Calculated properties

compound; space group; case; functional; remark; result; expt.
Ag3SO4F; P-43m; -; SevenNet-l3i5 (machine-learned potential); -; bulk elastic modulus 58 GPa; -
TbOF; P4/nmm; on the lattice of ErOF; DFT-HSE06; -; magnetic moment per atom 2.00 μ_B/atom; -
GaAl2Lu2N5; R-3m; -3.6% uniaxial strain along [1-100]; DFT-r2SCAN; -; "frequency of the lowest Γ-point optical mode (negative values denote imaginary frequencies) 61.11 cm⁻¹; average high-frequency dielectric constant 7.088; n_∞ (orientational average) 2.662"; -
In4GaAsSb4; R3m; at 1.5 GPa; DFT (LDA); -; density of states within about 0.2 eV of the Fermi energy 0.050 states/eV per atom; -
Hf2Pb3O7; I4/mmm; on the lattice of Ba3Hf2O7; DFT-r2SCAN; -; frequency of the lowest Γ-point optical mode (negative values denote imaginary frequencies) -120.4 cm⁻¹; -
LaCuAuAg; R3m; -; DFT-r2SCAN; -; "density of states within about 0.2 eV of the Fermi energy 0.576 states/eV per atom; mean Fermi velocity ⟨v_F⟩ 4.991 10⁵ m/s; intraband plasma frequency ω_p (isotropic average) 4.324 eV; basal-plane Drude plasma energy ħω_p 4.776 eV; intraband plasma energy for polarisation parallel to the c axis 3.234 eV; bulk resistivity × MFP, directional mean 15.87 10⁻¹⁶ Ω m²"; -
Ga2Te5; I4/m; +1.2% biaxial strain in the (001) plane; DFT-PBEsol; -; "frequency of the lowest Γ-point optical mode (negative values denote imaginary frequencies) 60.15 cm⁻¹; directionally averaged lattice thermal conductivity κ_L at 300 K 2.357 W m-1 K-1; κ_L (⊥ c, 300 K) 2.024 W m-1 K-1; c-axis κ_lat at 300 K 3.023 W m-1 K-1; lattice thermal conductivity (κ_xx + κ_yy + κ_zz)/3 at 300 K with one isotope per element 2.399 W m-1 K-1"; -
AlZnRh2; Fm-3m; -1% uniaxial strain along [001]; DFT (LDA); -; "density of states within about 0.2 eV of the Fermi energy 0.271 states/eV per atom; mean Fermi velocity ⟨v_F⟩ 7.883 10⁵ m/s; strain energy per atom 0.923 meV atom⁻¹; σ_uniaxial (tensile > 0) -2.434 GPa"; -
WTi; Cmmm; -; PET-OMAD-S (machine-learned potential); without LO-TO splitting; highest phonon wavenumber at q = 0 (without LO–TO splitting) 236 cm⁻¹; -
rhombohedral LaGaO3; R-3c; at 10 GPa; DFT-r2SCAN; -; (V − V_0)/V_0 -4.670 %; -
SnAg2Au; I-4m2; -; PET-OMat-S (machine-learned potential); -; "stiffness matrix element C44 21.67 GPa; VRH Poisson's ratio 0.411; longitudinal sound speed in the polycrystalline material 2.929 km/s; polycrystalline transverse sound velocity 1.136 km/s; elastic Debye temperature θ_D 142.4 K"; -
Cr6PdPtN2; Fm-3m; -; DFT-PBEsol; "doubtful: the cells may be in different spin or electronic states, so their differences needn't come from the stated change; without LO-TO splitting"; highest phonon wavenumber at q = 0 (without LO–TO splitting) 682 cm⁻¹; -
Al2LaC2; P-3m1; -; vdW-DF-cx; -; density of states within about 0.2 eV of the Fermi energy 0.251 states/eV per atom; -
SiO2; C2; -; DFT-PBEsol; without LO-TO splitting; highest phonon wavenumber at q = 0 (without LO–TO splitting) 1193 cm⁻¹; SiO2 (rutile (stishovite), P42/mnm): highest zone-centre phonon 967 cm⁻¹ (Raman scattering)
AgCdScY; P4mm; -; DFT-PBEsol; -; formation energy -0.33 eV/atom; -
Ni2VSi2; I4/mmm; -; DFT-HSE06; -; magnetic moment per atom 0.22 μ_B/atom; -